Compound  Space group  Case  Theory  Remark  Result  lab value
Ba2RhIr3 intermetallic  Pmna  -  r2SCAN meta-GGA  -  ρ 12.97 g/cm3; energy of cohesion 5.28 eV/atom; DOS at the Fermi level 0.77 per eV per atom  -
PbF2  Fm-3m  -  r²SCAN+rVV10  -  volume 17.1 A^3/atom  volume = 17.38 Å³/atom (diffraction)
rubidium palladium germanide (RbPd2Ge2)  I4/mmm  -  r2SCAN meta-GGA  -  total magnetic moment per atom 0.00 μB per atom  -
lanthanum copper selenide (LaCuSe2)  P2_1/c  -  r2SCAN meta-GGA  -  ρ 6.42 g/cm3; formation energy with respect to competing phases -17 meV/atom; energy of cohesion 4.77 eV/atom  density = 6.65 g/cm³ (monoclinic, X-ray)
H/Cl co-terminated 3C-SiC(111) (C face, θ_H = 2/3, θ_Cl = 1/3)  -  -  VASP (PBE)  counted from the hydrogen-terminated face  Δ(surface stress) -0.0868 N/m  -
RbBa3N3Te3  P2/m  -  r2SCAN meta-GGA  -  total magnetic moment per atom 0.00 μB per atom  -
PdAsSe  Pca21  -  r2SCAN meta-GGA  -  total magnetic moment per atom 0.00 μB per atom  -
palladium boride (Pd2B)  Pnnm  (101) surface plane  DFT (PBE)  -  surface energy σ 1.50 J m⁻²  -
TbMgNi4 intermetallic  F-43m  -  r2SCAN meta-GGA  -  ρ 8.33 g/cm3; formation energy with respect to competing phases -41 meV/atom; DOS at the Fermi level 0.57 per eV per atom  -
ordered PdPtSe0.5S1.5(100) surface  P-4m2  -  r²SCAN+rVV10  -  surface energy σ 1.05 J m⁻²  -
cerium iridium antimonide (CeIrSb)  Pnma  -  r2SCAN meta-GGA  -  ρ 11.22 g/cm3; formation energy with respect to competing phases -4 meV/atom; energy of cohesion 5.54 eV/atom; DOS at the Fermi level 1.09 per eV per atom  -
Hf2OsIr2Pt3 intermetallic  C2/m  (001) surface plane  r2SCAN meta-GGA  -  surface energy σ 2.03 J m⁻²  -
LiMgFe4P4  P-3m1  -  r2SCAN meta-GGA  -  site magnetic moment (max.) 2.80 μB; saturation magnetization 0.00 T; absolute spin polarisation at the Fermi level 0.0 %; min(E_non-FM) − EFM -144 meV per magnetic atom  -
CdRb2SiO4  C222_1  -  HSE06 hybrid DFT  -  calculated energy band gap 4.28 eV  -
CdI2-type PtO2  -  -  HSE06 hybrid DFT  -  calculated energy band gap 2.99 eV  PtO2 (P-3m1): band gap = 1.8 eV (nanostructure, quoted from Jin et al.)
SrPd5 intermetallic  P6/mmm  (21-30) surface plane  r2SCAN meta-GGA  -  surface energy σ 1.39 J m⁻²  -
Hf4NS  P-6m2  -  r2SCAN meta-GGA  -  volume 17.3 A^3/atom  -
strontium magnesium osmium oxide (SrMgOsO6)  P-31c  -  r²SCAN+rVV10  -  formation enthalpy -2.00 eV/atom  -
HgZnO2  R-3m  -  r²SCAN+rVV10  -  formation enthalpy -1.01 eV/atom  -
potassium copper niobium sulfide (KCuNb2S4)  P3m1  -  r2SCAN meta-GGA  -  calculated minimum vertical gap between the valence and conduction bands 0.66 eV  -
lithium lanthanum antimonide (LiLaSb)  F-43m  (331) surface plane  r2SCAN meta-GGA  -  surface energy σ 0.48 J m⁻²  -
TiN: the TiN(001) surface with 1 N and 4 O added, structure 0e962f  -  -  r2SCAN meta-GGA  -  energy change from the start -8.43 eV  -
yttrium aluminum silicide (YAl2Si2)  P-3m1  -  r2SCAN meta-GGA  -  formation enthalpy -0.41 eV/atom  -
Dy6Ni16Si7  R3m  -  r2SCAN meta-GGA  -  volume 13.8 A^3/atom  -
calcium thorium scandium silicide (CaThSc2Si2)  P4/nmm  (001) surface plane  r2SCAN meta-GGA  -  surface energy σ 0.54 J m⁻²  -
potassium gold sulfide (KAuS2)  P4/mbm  -  r²SCAN+rVV10  -  total magnetic moment per atom 0.00 μB per atom  -
SnHfGeS6  P312  -  r²SCAN+rVV10  -  volume 22.3 A^3/atom  -
neodymium nickel germanide (Nd2NiGe3)  Imm2  (101) surface plane  RPBE  -  DFT-RPBE energy of side-by-side CH4 dissociation products 0.43 eV  -
Zr4P5Se3  P4mm  -  r²SCAN+rVV10  -  volume 17.9 A^3/atom  -
sodium tin oxide (Na8SnO6)  R-3  -  r²SCAN+rVV10  -  calculated minimum vertical gap between the valence and conduction bands 2.71 eV  -
Ge with 50% Si, doped with 10^19.5 cm⁻³ Al, grown at 850 °C  -  -  VASP (PBEsol)  an upper limit  log₁₀(compensating charge density/cm⁻³) 12  -
ZrGa2 intermetallic  I4/mmm  -  r2SCAN meta-GGA  -  G 47 GPa; Young modulus 123 GPa  -